Relaxed structures from a DFT study of Ga on Zr's site in ZrO2 (P21/c)

They can include metastable forms, forms that only their symmetry keeps from distorting, and reference structures, such as a clean host or a free molecule. Many lattices were held, and may come from another functional.

A supercell with the defect (1 Ga, 48 O and 23 Zr atoms, charge -1), relaxed in HSE06:
72
Lattice="6.0068 -5.2037 -5.2576 6.0068 5.2037 -5.2576 9.4308 0 5.2269" pbc="T T T"
Ga 13.046 0.152 -8.881
O 11.426 1.245 -8.098
O 11.807 -1.384 -7.73
O 8.548 0.917 -7.096
O 13.701 0.858 -7.092
Zr 10.269 -0.238 -6.802
Zr 15.4 -0.23 -6.793
Zr 7.326 -2.858 -6.362
Zr 7.353 2.402 -6.355
O 9.031 -1.715 -6.03
O 14.201 -1.723 -6.048
O 9.056 3.496 -6.045
O 10.93 1.256 -5.429
O 16.064 1.265 -5.39
O 11.359 -1.287 -5.128
O 16.541 -1.267 -5.15
O 6.229 -1.215 -5.141
O 6.25 4.115 -5.051
O 8.007 -3.56 -4.468
O 8.111 1.701 -4.47
O 13.25 1.692 -4.488
Zr 9.737 -2.431 -4.167
Zr 14.971 -2.389 -4.177
Zr 9.813 2.835 -4.162
Zr 14.946 2.826 -4.164
Zr 12.045 0.203 -3.758
Zr 6.905 0.228 -3.738
Zr 17.198 0.226 -3.746
O 8.6 -0.91 -3.421
O 13.758 -0.908 -3.432
O 18.885 -0.918 -3.424
O 8.627 4.286 -3.411
O 10.47 -3.881 -2.767
O 5.348 1.315 -2.758
O 10.493 1.327 -2.786
O 15.635 1.335 -2.772
O 5.814 -1.376 -2.518
O 10.933 -1.345 -2.518
O 16.081 -1.341 -2.53
O 10.964 3.859 -2.519
O 12.792 -4.31 -1.864
O 2.55 0.888 -1.853
O 12.831 0.913 -1.878
O 7.676 0.887 -1.84
Zr 4.25 -0.239 -1.543
Zr 9.388 -0.224 -1.542
Zr 14.526 -0.217 -1.544
Zr 6.501 -2.865 -1.152
Zr 11.623 -2.816 -1.116
Zr 6.473 2.374 -1.098
Zr 11.658 2.387 -1.117
O 8.195 -1.721 -0.809
O 13.285 -1.65 -0.802
O 13.371 3.518 -0.8
O 15.06 -3.76 -0.346
O 10.089 1.269 -0.169
O 15.212 1.326 -0.154
O 4.905 1.254 -0.128
O 5.382 -1.273 0.108
O 10.508 -1.267 0.114
O 12.391 -3.507 0.766
O 7.252 1.694 0.788
O 12.429 1.707 0.755
Zr 14.152 -2.443 1.053
Zr 14.149 2.879 1.084
Zr 6.043 0.213 1.512
Zr 11.244 0.213 1.485
O 7.755 -0.896 1.823
O 12.919 -0.929 1.815
O 9.667 1.313 2.423
O 10.09 -1.338 2.749
Zr 8.542 -0.169 3.726
